DFT results

[r2SCAN] Cd2Zn3Se3Te2 (R3m): lattice constant a = 4.253 Å, lattice constant c = 52.58 Å, density = 5.524 g/cm³, mean distance to the nearest neighbour = 2.555 Å, shortest distance from Te to its first shell of neighbours = 2.623 Å, longest distance from Te to its first shell of neighbours = 2.798 Å
[r2SCAN] Ag2SnPbBr6 (Cm): lattice constant a = 12.04 Å, lattice constant b = 8.902 Å, lattice constant c = 7.878 Å, density = 4.602 g/cm³, mean distance to the nearest neighbour = 2.746 Å, β of the conventional cell = 119.2 °
[r2SCAN] ordered MgZr0.5Ti0.5 (P4mm): lattice constant a = 2.987 Å, lattice constant c = 9.561 Å, density = 3.653 g/cm³, mean distance to the nearest neighbour = 2.982 Å
[r2SCAN] SrSn2Te3 (P-3m1): lattice constant a = 4.593 Å, lattice constant c = 11.32 Å, density = 5.683 g/cm³, mean distance to the nearest neighbour = 3.236 Å
[r2SCAN] ordered Mg0.25Zn0.75O (I4/mmm): lattice constant a = 4.254 Å, lattice constant c = 8.537 Å, density = 6.113 g/cm³, mean distance to the nearest neighbour = 2.117 Å
[HSE06] Ba2PbF6 (Immm): lattice constant a = 4.337 Å, lattice constant b = 6.121 Å, lattice constant c = 12.96 Å, density = 5.752 g/cm³, mean distance to the nearest neighbour = 2.613 Å, shortest distance from Pb to its first shell of neighbours = 2.588 Å
[r2SCAN] Si2N2O (Cmc21), +0.8% biaxial strain in the (100) plane: lattice constant a = 8.855 Å, lattice constant b = 5.545 Å, lattice constant c = 4.895 Å, density = 2.768 g/cm³, mean distance to the nearest neighbour = 1.665 Å, shortest distance from Si to its first shell of neighbours = 1.624 Å; vs observed: Si2N2O (Cmc21): a = 8.843, b = 5.473, c = 4.835 Å (diffraction, on the paper's own axes); unstrained Si2N2O (orthorhombic, Cmc21): density = 2.81 g/cm³ (theoretical (full) density)
[r2SCAN] PbTi2SnO6 (Amm2), +3.6% (001) biaxial strain: lattice constant a = 3.956 Å, lattice constant b = 7.881 Å, density = 6.521 g/cm³, mean distance to the nearest neighbour = 1.983 Å, shortest distance from O to its first shell of neighbours = 1.731 Å, longest distance from O to its first shell of neighbours = 2.053 Å